## PdNiSi in Amm2
SevenNet-0 (machine-learned potential) results
remark: doubtful: it relaxed to a cell whose proportions differ from the given one's by over 8%
volume per atom: 13.2 Å3/atom

## AsSbCl3I3 in P3
PBE+D3(BJ) results
volume per atom: 34.6 Å3/atom

## MnFeNi2 in Pmmm
PBEsol results
remark: not the ground state
volume per atom: 10.6 Å3/atom

## Li2Au5 in C2/m
PBEsol results
volume per atom: 16.2 Å3/atom

## NiAs-type NiBi in P63/mmc
PET-OMat-S (machine-learned potential) results
volume per atom: 19.6 Å3/atom

## L12 Fe3Ga in Pm-3m
PBEsol results
volume per atom: 11.6 Å3/atom
measured: volume = 12.67 Å³/atom (diffraction)

## high-temperature tetragonal niobyl phosphate
PBEsol results
volume per atom: 12.0 Å3/atom
measured: NbPO5 (P4/n): volume = 11.97 Å³/atom (298 K, diffraction)

## ordered Ga0.5Al1.5O3 in R-3
MACE-MPA-0 (machine-learned potential) results
volume per atom: 9.0 Å3/atom

## CoNi2Al2 in Imm2
SevenNet-0 (machine-learned potential) results
remark: doubtful: it relaxed to a cell whose proportions differ from the given one's by over 8%
volume per atom: 12.2 Å3/atom

## MgZnCdO3 in Cm
PBE+D3 results
volume per atom: 13.5 Å3/atom

## In2Ga2As3N in Pm
PET-MAD-S 1.6 (machine-learned potential) results
volume per atom: 22.0 Å3/atom

## TiPdSi2 in P2_1/m
PBE results
volume per atom: 15.2 Å3/atom

## PdGe in P213
PBE results
volume per atom: 16.2 Å3/atom
measured: PdGe (Pnma): volume = 15.75 Å³/atom (diffraction)

## WC-type niobium(III) nitride in P-6m2
PBE results
volume per atom: 10.9 Å3/atom
measured: volume = 10.44 Å³/atom (diffraction)

## CuAu-ordered InGaP2 in P-4m2
PBEsol+D3 results
volume per atom: 22.5 Å3/atom

## ordered In0.25Ga0.75Se in Cm
PET-OMat-S+D3(BJ) (machine-learned potential) results
volume per atom: 25.7 Å3/atom

## ordered CaBe2As1.5P0.5 in Cm
PBE results
volume per atom: 17.3 Å3/atom

## LaAlO3 in I4/mcm
SevenNet-0 (machine-learned potential) results
volume per atom: 11.1 Å3/atom
measured: LaAlO3 (Pm-3m): volume = 11.08 Å³/atom (diffraction)

## corundum-type In2O3 in R-3c
PET-OMat-S (machine-learned potential) results
volume per atom: 13.3 Å3/atom
measured: volume = 12.61 Å³/atom (diffraction)

## altaite (lead monotelluride)
PET-OMat-S (machine-learned potential) results
volume per atom: 35.5 Å3/atom
measured: volume = 33.60 Å³/atom (diffraction)

## ordered Mg0.5Hg0.5Se in R3m
PBE results
volume per atom: 28.8 Å3/atom

## TiWAl4 in Amm2
EAM (force field) results
volume per atom: 17.0 Å3/atom

## AlB3Sb4 in P-43m
PBEsol results
volume per atom: 20.7 Å3/atom

## α-PbO2-type germanium(IV) oxide in Pbcn
MACE-MPA-0 (machine-learned potential) results
volume per atom: 9.6 Å3/atom
measured: GeO2 (P42/mnm): volume = 9.26 Å³/atom (diffraction)